Computed values

At the LDA level, GaVTe4 (space group P2/m) shows a calculated electronic band gap of 0.0 eV. At the HSE06@PBE level, RbNaTa2O6 (space group P4/mmm) (on the lattice of KNaTa2O6) shows a calculated electronic band gap of 3.9 eV. At the revPBE level, Sc3Al2N5 (space group I4/mmm) (remark: doubtful: it includes the strain energy of another functional's geometry) shows a formation energy per atom of -1.5 eV per atom. At the GLLB-SC level, Pb2Se2VO8Cl (space group P21) (+2.25% shear strain between [010] and [100]) (remark: doubtful) shows an electron effective mass of 2.28 m0. According to revPBE, Sr2TiPbO6 (space group Fm-3m) has an orientationally averaged effective hole mass (harmonic average) of 1.233 m0. At the PBEsol level, BaAlGeH (space group P3m1) shows an orientationally averaged effective hole mass (harmonic average) of 0.610 m0. At the PBEsol level, CrTiNbN3 (space group P-3m1) (P-3m1 order with 33% unlike pairs) shows a DOS within ~0.4 eV of EF of 0.445 states/eV per atom, a near-EF spin polarization of 3.19 %, a largest on-site spin moment of 2.269 Bohr magnetons and an energy relative to the P3m1 ordering of -1.048 meV per atom. At the PBE level, SrSi2 (space group P-3m1) (remark: without LO-TO splitting) shows a top zone-centre optical mode of 402 cm⁻¹. According to HSE06@PBE, CdSiO3 (space group C2/m) (-3% biaxial strain in the (100) plane) has a calculated direct band gap of 3.799 eV. Measurements on unstrained CdSiO3 (P21/c) find a band gap of 5.1 eV (powder, 10 K, synchrotron UV-VUV luminescence excitation edge). According to PW91, Lu2ScTl9 (space group P-3m1) (remark: doubtful: it includes the strain energy of another functional's geometry) has a formation energy per atom of -0.1 eV per atom. According to PBEsol, Hf2ZrMoN4 (space group P4mm) has a DOS within ~0.2 eV of EF of 0.467 states/eV per atom. At the PBEsol level, Ba2Ag2PBi (space group P-6m2) (-0.75% biaxial strain in the (11-20) plane) shows an ε⊥ (normal to the (11-20) plane) of 0.546 %. According to GW (G0W0@PBEsol), anatase HfO2 (at 9 GPa) has a calculated direct band gap of 6.773 eV. As measured, HfO2 (phase not stated) at ambient pressure has a smallest direct gap of 5.9 eV. According to PET-OMat-S (machine-learned potential), MoMn2Si (space group Fm-3m) has an average volume per atom of 12 Å³ per atom. According to PBE, Ga3Al5N8 (space group P3m1) (P3m1 order with 25% unlike pairs) (remark: doubtful: it includes the strain energy of another functional's geometry) has a formation energy per atom of -1.2 eV per atom. At the PBEsol level, SnSi2 (space group Cm) shows a ρ of 3.980 g/cm^3, an avg. NN distance rNN of 2.459 Å, an a of 17.89 Å, a unit-cell parameter b of 4.094 Å, a c-axis lattice parameter of 8.178 Å and a β angle of the conventional unit cell of 103.0 deg. According to r2SCAN+D3(BJ), InTe-II (at 1 GPa) has a DOS within ~0.2 eV of EF of 0.447 states/eV per atom and a ⟨vF⟩ of 10.13 10⁵ m/s. At the optB88-vdW level, TaPtS4 (space group P2/m) shows a DOS within ~0.2 eV of EF of 0.563 states/eV per atom. According to r2SCAN+D3(BJ), HfSnSSe3 (space group P3m1) has a calculated electronic band gap of 0.6 eV. At the r2SCAN+rVV10 level, W2SeTe3 (space group P3m1) (-4.5% uniaxial strain along [1-100], other dimensions held) shows a calculated direct band gap of 1.158 eV. At the HSE06@PBE level, Sn5Si7 (space group Cm) shows a calculated electronic band gap of 0.7 eV. At the HSE06+D3(BJ)-ATM level, TiSi2O6 (space group C2) (+2% biaxial strain in the (100) plane, other dimensions held) shows a calculated electronic band gap of 6.0 eV. According to PET-OMat-S (machine-learned potential), Sr3CdFe2O6 (space group C2/m) has a bulk modulus K of 87 GPa. According to GFN1-xTB (tight binding), Y3Si6N11 (space group P4bm) (+3% biaxial strain in the (001) plane, other dimensions held) has a calculated electronic band gap of 0.5 eV.